First-principles data

Compound & Space group & System & Functional & Average volume per atom [Å³ per atom] & measured \\
\hline
SrPdF$_6$ & R-3, No. 148 & - & GGA-PBEsol & 15.8 & - \\
NbPdGe & P-62m, No. 189 & - & MS-PBEl & 15.7 & - \\
ordered Sn$_{0.125}$Ge$_{0.75}$Si$_{0.125}$ & P3m1, No. 156 & - & r2SCAN-L & 24.3 & - \\
Ag2GeTe3 & Cm & - & N12 & 30.9 & - \\
Pt$_5$Li & P4/mmm, No. 123 & - & HSEsol & 14.2 & - \\
YCd$_2$AsO$_6$ & R3, No. 146 & - & GGA-PBEsol & 12.0 & - \\
NaO & P6$_3$/mmc, No. 194 & - & AM05 & 12.7 & NaO (P-62m): volume = 12.40 Å³/atom (diffraction) \\
LiBaAs & P-6m2 & - & GGA-PBEsol & 26.2 & - \\
ordered Sn$_{0.5}$Ge$_{0.5}$ & R-3m, No. 166 & +2% biaxial strain in the (0001) plane & PET-OMat-S (machine-learned potential) & 31.3 & - \\
ordered Cd$_{0.2}$Hg$_{0.8}$Se$_{0.2}$Te$_{0.8}$ & R3m, No. 160 & +3% biaxial strain in the (11-20) plane & SOGGA11 & 39.1 & - \\
Cs$_2$PdF$_3$Cl & Amm2, No. 38 & - & HSE & 27.4 & - \\
BaCdO2 & P3121 & - & CAM-B3LYP & 19.8 & BaCdO2 (Pnma): volume = 16.86 Å³/atom (diffraction) \\
LiNbO$_3$ & P4mm, No. 99 & - & AM05 & 12.6 & LiNbO3 (R3c): volume = 10.62 Å³/atom (293 K, diffraction) \\
Na$_2$YBiO$_4$ & P2/m, No. 10 & - & HSE & 14.4 & - \\
ordered Mg$_{0.5}$Zn$_{0.5}$O & I4$_1$/amd, No. 141 & - & MACE-MPA-0 (machine-learned potential) & 9.9 & - \\
SrPtGe$_2$ & R-3m, No. 166 & - & BEEF-vdW & 22.6 & - \\